Formula	Symmetry	System	Functional	V/N [Å³ per atom]	measured
tetragonal CsBr2F	P4/mmm, no. 123	-	r²SCAN	33.4	-
zinc-blende gallium monophosphide	-	+1.2% biaxial strain in the (001) plane	PBE+D3(BJ)	20.8	unstrained GaP (F-43m): volume 20.24 Å³/atom (diffraction)
tetragonal K2PdBr4 (dipotassium tetrabromopalladate)	P4/mmm, no. 123	-	DFT-LDA	29.9	volume 33.79 Å³/atom (diffraction)
CuAu-ordered GaAlN2	-	-	DFT-LDA	10.7	-